Calculated properties

- In<sub>2</sub>GaN<sub>3</sub> [I-4m2, tetragonal]: PET-OMat-S (machine-learned potential) κ<sub>l</sub>,avg (300 K) 66.35 W m⁻¹ K⁻¹, phonon thermal conductivity κ<sub>ph</sub> in the plane normal to c at 300 K 73.25 W m⁻¹ K⁻¹, c-axis phonon thermal conductivity κ<sub>ph</sub> at T = 300 K 52.55 W m⁻¹ K⁻¹, mean κ<sub>lat</sub> of the monoisotopic crystal at T = 300 K 68.90 W m⁻¹ K⁻¹
- CdZn2S3 [P3m1], +0.8% biaxial strain in the (11-20) plane: PET-OMAD-S (machine-learned potential) κ<sub>l</sub>,avg (300 K) 11.06 W m⁻¹ K⁻¹, phonon thermal conductivity κ<sub>ph</sub> in the plane normal to c at 300 K 11.99 W m⁻¹ K⁻¹, c-axis phonon thermal conductivity κ<sub>ph</sub> at T = 300 K 9.209 W m⁻¹ K⁻¹, mean κ<sub>lat</sub> of the monoisotopic crystal at T = 300 K 11.67 W m⁻¹ K⁻¹
- AlN [P4<sub>2</sub>/mnm, tetragonal]: PET-MAD-S 1.6+D3(BJ) (machine-learned potential) κ<sub>l</sub>,avg (300 K) 214.5 W m⁻¹ K⁻¹, phonon thermal conductivity κ<sub>ph</sub> in the plane normal to c at 300 K 185.0 W m⁻¹ K⁻¹, c-axis phonon thermal conductivity κ<sub>ph</sub> at T = 300 K 273.6 W m⁻¹ K⁻¹, mean κ<sub>lat</sub> of the monoisotopic crystal at T = 300 K 214.7 W m⁻¹ K⁻¹ [measured: AlN (P63mc): thermal conductivity = 260 W/(m K) (substrate ceramic); AlN (wurtzite, P63mc): thermal conductivity = 180 W/(m K) (ceramic), thermal conductivity = 2.85 W/(cm K), or 285 W/(m K) (300 K, highest measured value)]
- wurtzite GaAs [P63mc], -0.5% biaxial strain in the (11-20) plane: PET-OMAD-S (machine-learned potential) κ<sub>l</sub>,avg (300 K) 27.85 W m⁻¹ K⁻¹, phonon thermal conductivity κ<sub>ph</sub> in the plane normal to c at 300 K 28.14 W m⁻¹ K⁻¹, c-axis phonon thermal conductivity κ<sub>ph</sub> at T = 300 K 27.27 W m⁻¹ K⁻¹, mean κ<sub>lat</sub> of the monoisotopic crystal at T = 300 K 28.27 W m⁻¹ K⁻¹ [measured: unstrained GaAs (F-43m): thermal conductivity = 0.46 W/(cm K) (300 K), thermal conductivity = 46 W/(m K) (high resistivity); unstrained GaAs (zincblende, F-43m): thermal conductivity = 0.44 W/(cm K), or 44 W/(m K) (300 K)]
- RuIn<sub>3</sub> [P4<sub>2</sub>/mnm, tetragonal]: PET-OMat-S (machine-learned potential) κ<sub>l</sub>,avg (300 K) 3.281 W m⁻¹ K⁻¹, phonon thermal conductivity κ<sub>ph</sub> in the plane normal to c at 300 K 3.474 W m⁻¹ K⁻¹, c-axis phonon thermal conductivity κ<sub>ph</sub> at T = 300 K 2.896 W m⁻¹ K⁻¹, mean κ<sub>lat</sub> of the monoisotopic crystal at T = 300 K 3.292 W m⁻¹ K⁻¹ [measured: thermal conductivity = 2 W/(m K) (polycrystal, 290 K, steady state), thermal conductivity = 5.5 W/(m K) (300 K, less the electrons' part, lattice part)]
- GaB<sub>2</sub>N<sub>2</sub>P [I-4m2, tetragonal], at 9 GPa: PET-OMat-S (machine-learned potential) κ<sub>l</sub>,avg (300 K) 62.21 W m⁻¹ K⁻¹, phonon thermal conductivity κ<sub>ph</sub> in the plane normal to c at 300 K 72.59 W m⁻¹ K⁻¹, mean κ<sub>lat</sub> of the monoisotopic crystal at T = 300 K 66.15 W m⁻¹ K⁻¹
- Al<sub>3</sub>PAsSb [P3m1, trigonal], +2.4% biaxial strain in the (11-20) plane: PET-OMat-S (machine-learned potential) κ<sub>l</sub>,avg (300 K) 23.70 W m⁻¹ K⁻¹, phonon thermal conductivity κ<sub>ph</sub> in the plane normal to c at 300 K 27.61 W m⁻¹ K⁻¹, c-axis phonon thermal conductivity κ<sub>ph</sub> at T = 300 K 15.87 W m⁻¹ K⁻¹, mean κ<sub>lat</sub> of the monoisotopic crystal at T = 300 K 24.03 W m⁻¹ K⁻¹
- Na<sub>2</sub>Mg<sub>2</sub>SbBi [P4mm, tetragonal]: r2SCAN κ<sub>l</sub>,avg (300 K) 2.026 W m⁻¹ K⁻¹, phonon thermal conductivity κ<sub>ph</sub> in the plane normal to c at 300 K 2.464 W m⁻¹ K⁻¹, c-axis phonon thermal conductivity κ<sub>ph</sub> at T = 300 K 1.148 W m⁻¹ K⁻¹, mean κ<sub>lat</sub> of the monoisotopic crystal at T = 300 K 2.076 W m⁻¹ K⁻¹
- CdHg<sub>2</sub>ZnS<sub>4</sub> [R3m, rhombohedral]: r2SCAN (remark: doubtful) κ<sub>l</sub>,avg (300 K) 1.159 W m⁻¹ K⁻¹, phonon thermal conductivity κ<sub>ph</sub> in the plane normal to c at 300 K 1.352 W m⁻¹ K⁻¹, c-axis phonon thermal conductivity κ<sub>ph</sub> at T = 300 K 0.771 W m⁻¹ K⁻¹, mean κ<sub>lat</sub> of the monoisotopic crystal at T = 300 K 1.170 W m⁻¹ K⁻¹
- Y<sub>2</sub>Se<sub>3</sub> [P2<sub>1</sub>/m, monoclinic]: PET-OMAD-S (machine-learned potential) (remark: doubtful) κ<sub>l</sub>,avg (300 K) 2.594 W m⁻¹ K⁻¹, mean κ<sub>lat</sub> of the monoisotopic crystal at T = 300 K 2.621 W m⁻¹ K⁻¹
- rock-salt NaCl [Fm-3m]: PBEsol κ<sub>l</sub>,avg (300 K) 5.196 W m⁻¹ K⁻¹, mean κ<sub>lat</sub> of the monoisotopic crystal at T = 300 K 5.294 W m⁻¹ K⁻¹ [measured: thermal conductivity = 7.1 W/(m K) (293 K, at 0 or 20 C)]
- GeSi<sub>5</sub> [I-4m2, tetragonal], at 2 GPa: PET-OMat-S (machine-learned potential) κ<sub>l</sub>,avg (300 K) 61.92 W m⁻¹ K⁻¹, phonon thermal conductivity κ<sub>ph</sub> in the plane normal to c at 300 K 69.22 W m⁻¹ K⁻¹, c-axis phonon thermal conductivity κ<sub>ph</sub> at T = 300 K 47.34 W m⁻¹ K⁻¹, mean κ<sub>lat</sub> of the monoisotopic crystal at T = 300 K 68.37 W m⁻¹ K⁻¹
- HgTe [F-43m, cubic], +0.5% biaxial strain in the (110) plane: PBEsol (remark: doubtful) κ<sub>l</sub>,avg (300 K) 2.280 W m⁻¹ K⁻¹, mean κ<sub>lat</sub> of the monoisotopic crystal at T = 300 K 2.290 W m⁻¹ K⁻¹ [measured: unstrained HgTe (sphalerite, F-43m): thermal conductivity = 2 W/(m K) (300 K)]
- In<sub>2</sub>GaP<sub>3</sub> [P3m1, trigonal]: PET-OMat-S (machine-learned potential) κ<sub>l</sub>,avg (300 K) 33.47 W m⁻¹ K⁻¹, phonon thermal conductivity κ<sub>ph</sub> in the plane normal to c at 300 K 34.11 W m⁻¹ K⁻¹, c-axis phonon thermal conductivity κ<sub>ph</sub> at T = 300 K 32.18 W m⁻¹ K⁻¹, mean κ<sub>lat</sub> of the monoisotopic crystal at T = 300 K 33.93 W m⁻¹ K⁻¹
- CdSb-type ZnAs: PET-OMat-S (machine-learned potential) κ<sub>l</sub>,avg (300 K) 2.557 W m⁻¹ K⁻¹, mean κ<sub>lat</sub> of the monoisotopic crystal at T = 300 K 2.566 W m⁻¹ K⁻¹ [measured: thermal conductivity = 2 W/(m K) (295 K, total conductivity measured at 2-400 K)]
- cubic CdSe [F-43m, cubic]: r2SCAN κ<sub>l</sub>,avg (300 K) 8.791 W m⁻¹ K⁻¹, mean κ<sub>lat</sub> of the monoisotopic crystal at T = 300 K 9.101 W m⁻¹ K⁻¹ [measured: CdSe (P63mc): thermal conductivity = 9 W/(m K) (300 K, approximate)]
- MgZn<sub>7</sub>S<sub>7</sub>Se [P3m1, trigonal]: PET-OMAD-S (machine-learned potential) κ<sub>l</sub>,avg (300 K) 13.39 W m⁻¹ K⁻¹, phonon thermal conductivity κ<sub>ph</sub> in the plane normal to c at 300 K 15.21 W m⁻¹ K⁻¹, c-axis phonon thermal conductivity κ<sub>ph</sub> at T = 300 K 9.741 W m⁻¹ K⁻¹, mean κ<sub>lat</sub> of the monoisotopic crystal at T = 300 K 14.34 W m⁻¹ K⁻¹
- BaMg<sub>2</sub>N<sub>2</sub> [P-3m1, trigonal], at 6 GPa: PET-OMat-S+D3(BJ) (machine-learned potential) κ<sub>l</sub>,avg (300 K) 7.985 W m⁻¹ K⁻¹, phonon thermal conductivity κ<sub>ph</sub> in the plane normal to c at 300 K 9.447 W m⁻¹ K⁻¹, c-axis phonon thermal conductivity κ<sub>ph</sub> at T = 300 K 5.061 W m⁻¹ K⁻¹, mean κ<sub>lat</sub> of the monoisotopic crystal at T = 300 K 8.134 W m⁻¹ K⁻¹
- GaAlAs<sub>2</sub> [Pmm2, orthorhombic]: PET-MAD-S 1.6 (machine-learned potential) κ<sub>l</sub>,avg (300 K) 29.34 W m⁻¹ K⁻¹, mean κ<sub>lat</sub> of the monoisotopic crystal at T = 300 K 29.70 W m⁻¹ K⁻¹ [measured: Al0.5Ga0.5As (alloy, F-43m): thermal conductivity = 11 W/(m K) (alloy)]
- CaAs<sub>2</sub>O<sub>6</sub> [P-31m, trigonal]: PET-OMat-S (machine-learned potential) κ<sub>l</sub>,avg (300 K) 12.31 W m⁻¹ K⁻¹, phonon thermal conductivity κ<sub>ph</sub> in the plane normal to c at 300 K 15.70 W m⁻¹ K⁻¹, c-axis phonon thermal conductivity κ<sub>ph</sub> at T = 300 K 5.543 W m⁻¹ K⁻¹, mean κ<sub>lat</sub> of the monoisotopic crystal at T = 300 K 12.39 W m⁻¹ K⁻¹
- MgZnO<sub>2</sub> [P6<sub>3</sub>mc, hexagonal], at 9 GPa: r2SCAN κ<sub>l</sub>,avg (300 K) 38.50 W m⁻¹ K⁻¹, phonon thermal conductivity κ<sub>ph</sub> in the plane normal to c at 300 K 45.20 W m⁻¹ K⁻¹, c-axis phonon thermal conductivity κ<sub>ph</sub> at T = 300 K 25.09 W m⁻¹ K⁻¹, mean κ<sub>lat</sub> of the monoisotopic crystal at T = 300 K 42.41 W m⁻¹ K⁻¹
- LiHf<sub>2</sub>N<sub>3</sub> [P-3m1, trigonal]: r2SCAN κ<sub>l</sub>,avg (300 K) 14.47 W m⁻¹ K⁻¹, phonon thermal conductivity κ<sub>ph</sub> in the plane normal to c at 300 K 18.51 W m⁻¹ K⁻¹, c-axis phonon thermal conductivity κ<sub>ph</sub> at T = 300 K 6.404 W m⁻¹ K⁻¹, mean κ<sub>lat</sub> of the monoisotopic crystal at T = 300 K 14.59 W m⁻¹ K⁻¹
- CsNaCdS<sub>2</sub> [I-4m2, tetragonal]: r2SCAN κ<sub>l</sub>,avg (300 K) 1.163 W m⁻¹ K⁻¹, phonon thermal conductivity κ<sub>ph</sub> in the plane normal to c at 300 K 1.488 W m⁻¹ K⁻¹, c-axis phonon thermal conductivity κ<sub>ph</sub> at T = 300 K 0.514 W m⁻¹ K⁻¹, mean κ<sub>lat</sub> of the monoisotopic crystal at T = 300 K 1.168 W m⁻¹ K⁻¹
- zinc blende SrO: PBEsol κ<sub>l</sub>,avg (300 K) 26.22 W m⁻¹ K⁻¹, mean κ<sub>lat</sub> of the monoisotopic crystal at T = 300 K 26.42 W m⁻¹ K⁻¹ [measured: SrO (Fm-3m): thermal conductivity = 10 W/(m K) (300 K)]